Calculations on B4BiAsSb2 (Amm2) (+1.6% biaxial strain in the (001) plane, other dimensions held) with LAK yield a median energy of optical transitions of 5.009 eV.
Calculations on Al1 B3 N2 P2 (Pmm2) with r2SCAN-L yield a volume of 11.8 Å3/atom.
With r2SCAN+SOC, we obtain for Ba3Mg6Pt3Ag2Au (Fmm2) (remark: doubtful: the average over energy may be far from the value at the Fermi level itself, and can even change the other way) an electronic density of states near the Fermi level (within about 0.4 eV) of 0.421 states/eV per atom.
With PBEsol, we obtain for BaTiBi2 (Cmcm) a calculated VBM–CBM gap of 0.00 eV.
Calculations on As1 Fe1 Pd1 Pt4 (P4/mmm) (lattice fixed to that of FePt<sub>4</sub>PdP) with N12 yield a magnetization M of 0.00 μB/atom.
With LDA, we obtain for layered perovskite Ca<sub>2</sub>Nb<sub>2</sub>O<sub>7</sub> (P2<sub>1</sub>) (remark: doubtful: it includes the strain energy of another functional's geometry) an E<sub>form</sub> of -3.30 eV per atom. When it is measured, the formation enthalpy is -3346 kJ/mol, or -3.153 eV/atom (298.15 K).
Calculations on CaRuCuSi2 (I-4m2) (-1.5% biaxial strain in the (001) plane, other dimensions held) with HSE06 yield a calculated VBM–CBM gap of 0.00 eV.
With LDA, we obtain for Pt3 Rh3 Ti2 (R-3m) an electronic density of states near the Fermi level (within about 0.2 eV) of 0.607 states/eV per atom.
Calculations on Mn3FePt4 (P4/mmm) with PBEsol (remark: not the ground state) yield a Hill-averaged shear modulus G<sub>H</sub> of 73.68 GPa, a Young's modulus (Voigt–Reuss–Hill average) of 194.2 GPa, an elastic stiffness constant C<sub>11</sub> of 284.6 GPa, an elastic stiffness constant C<sub>12</sub> of 59.19 GPa, an elastic stiffness constant C<sub>13</sub> of 175.9 GPa and an elastic stiffness constant C<sub>33</sub> of 270.0 GPa.
Calculations on Ga1 Hf2 Ni4 Zn1 (P312) with PET-OMat-S (machine-learned potential) yield a volume of 14.4 Å3/atom.
Calculations on In2 Pb1 Zr5 (I4/mmm) with PBEsol yield a calculated VBM–CBM gap of 0.00 eV.
With PBEsol+SOC, we obtain for C15 YCo<sub>2</sub> an electronic density of states near the Fermi level (within about 0.2 eV) of 1.325 states/eV per atom, a highest spin magnetic moment among all atomic sites of 0.978 Bohr magnetons and a maximum magnitude of the site-projected orbital moment of 0.073 Bohr magnetons.